Calculated properties

orthorhombic HfPbS3 (space group Pnma)
functional: r2SCAN meta-GGA
stiffness matrix element C44: 15.2 GPa
stiffness matrix element C55: 18.3 GPa
stiffness matrix element C66: 30.1 GPa

rhombohedral NiSrF6 (space group R-3)
functional: HSE06 hybrid DFT
calculated VBM–CBM gap: 4.5 eV

rhombohedral Sc3Y4 (space group R-3)
functional: r2SCAN meta-GGA
net magnetization: 0.11 T
spin polarization of the density of states at the Fermi level: 22 %

trigonal SnNpTlCl6 (space group P-31c)
functional: HSE06 hybrid DFT
calculated direct gap E_g^dir: 3.72 eV

monoclinic IrLa2O6 (space group P2_1/c)
functional: r2SCAN meta-GGA
V_zz(La): -10.4 ×10²¹ V/m²
η_Q(La): 0.39
unsigned quadrupole coupling constant (QCC) of La: 51.6 MHz
highest zero-field quadrupole resonance frequency of the La nuclei: 10.9 MHz

Cs3InV2Cl9 (space group C2/m)
functional: r2SCAN+U+rVV10
unsigned quadrupole coupling constant (QCC) of V: 4.61 MHz
highest zero-field quadrupole resonance frequency of the V nuclei: 0.984 MHz

orthorhombic FeVNb (space group Imma)
functional: r2SCAN meta-GGA
stiffness matrix element C11: 234 GPa
stiffness matrix element C12: 105 GPa
stiffness matrix element C13: 141 GPa
stiffness matrix element C22: 324 GPa
stiffness matrix element C23: 117 GPa
stiffness matrix element C33: 272 GPa

tetragonal AlCoGe (space group P4/nmm)
functional: r2SCAN meta-GGA
remark: metallic, and in good metals electrons carry most of the heat
B/G: 1.66
longitudinal wave velocity: 6.20 km/s
transverse sound velocity: 3.59 km/s
average sound velocity: 3.98 km/s
Debye temp.: 491 K
κ_L,min: 1.3 W/(m·K)

Ta4Nb2Mo (space group P-1)
functional: r2SCAN meta-GGA
partial DOS of Ta 5d states at E_F per eV and Ta atom: 1.01
partial DOS of Nb 4d states at E_F per eV and Nb atom: 0.92
partial DOS of Mo 4d states at E_F per eV and Mo atom: 0.61

ScCoCu (space group Imma)
functional: r2SCAN meta-GGA
unsigned quadrupole coupling constant (QCC) of Co: 19.7 MHz
highest zero-field quadrupole resonance frequency of the Co nuclei: 3.80 MHz
V_zz(Cu): -5.18 ×10²¹ V/m²
η_Q(Cu): 0.52
unsigned quadrupole coupling constant (QCC) of Cu: 27.6 MHz
highest zero-field quadrupole resonance frequency of the Cu nuclei: 14.4 MHz

Mn3CrSe6 (space group R-3)
functional: r2SCAN meta-GGA
partial DOS of Mn 3d states at E_F per eV and Mn atom: 0.25
partial DOS of Cr 3d states at E_F per eV and Cr atom: 0.27
partial DOS of Se 4p states at E_F per eV and Se atom: 0.41

Ta4Nb2W5 (space group P-1)
functional: r2SCAN meta-GGA
DOS at the Fermi level: 0.82 per eV per atom

triclinic RhCu2Ba2F12 (space group P-1)
functional: r2SCAN+U
number of 5p electrons per barium atom in filled states: 6.0
barium 5p band centre (filled states only, valence band top at zero): -9.83 eV
number of 3d electrons per copper atom in filled states: 9.1
copper 3d band centre (filled states only, valence band top at zero): -2.90 eV
number of 4d electrons per rhodium atom in filled states: 6.7
rhodium 4d band centre (filled states only, valence band top at zero): -3.07 eV

Ta2MnCo3 (space group R-3m)
functional: r2SCAN meta-GGA
CIELAB lightness L*: 82
redness (a*): 1
CIELAB b*: 3
CIELAB chroma: 3

rhombohedral SnRuCo2Sc4 (space group R-3m)
functional: r2SCAN meta-GGA
⟨V_Bader⟩(Sc): 11.1 Å³
⟨V_Bader⟩(Co): 20.5 Å³
⟨V_Bader⟩(Ru): 27.1 Å³
⟨V_Bader⟩(Sn): 29.9 Å³

orthorhombic ZrCuBiS4 (space group Imma)
functional: r2SCAN meta-GGA
stiffness matrix element C44: 36.6 GPa
stiffness matrix element C55: 38.2 GPa
stiffness matrix element C66: 25.0 GPa

SmMg2H7 (space group P41212)
functional: r2SCAN meta-GGA
valence-band separation E_v1 − E_v2: 0.00 eV

tetragonal LaGeSi (space group I-4m2)
functional: r2SCAN meta-GGA
mean Bader effective charge Q_B of La: 1.47 e
mean Bader effective charge Q_B of Ge: -0.83 e
mean Bader effective charge Q_B of Si: -0.64 e

orthorhombic CoFeMg (space group Imma)
functional: r2SCAN meta-GGA
net magnetization: 1.17 T
spin polarization of the density of states at the Fermi level: -45 %

Cu2Mn3O8 (space group C2/m)
functional: r2SCAN+U
B/G: 2.10
longitudinal wave velocity: 6.98 km/s
transverse sound velocity: 3.76 km/s
average sound velocity: 4.20 km/s
Debye temp.: 579 K
κ_L,min: 1.7 W/(m·K)

orthorhombic CoFeMn2P2 (space group Pmc2_1)
functional: r2SCAN meta-GGA
number of 3p electrons per phosphorus atom in filled states: 3.9
P 3p-band center vs. E_F (occupied states): -5.68 eV

trigonal LiRbSiH6 (space group P312)
functional: HSE06 hybrid DFT
calculated direct gap E_g^dir: 3.30 eV
calculated electronic band gap E_g with SOC included: 3.15 eV

PtTe2 (space group R-3m)
functional: HSE06 hybrid DFT
calculated electronic band gap E_g with SOC included: 0.00 eV
measured: PtTe2 (layered 1T, P-3m1): band gap = 0.5 eV (monolayer, scanning tunneling spectroscopy)

orthorhombic Al2Y3Ca (space group Pmma)
functional: r2SCAN meta-GGA
stiffness matrix element C11: 94.3 GPa
stiffness matrix element C12: 18.9 GPa
stiffness matrix element C13: 21.6 GPa
stiffness matrix element C22: 103 GPa
stiffness matrix element C23: 41.1 GPa
stiffness matrix element C33: 99.0 GPa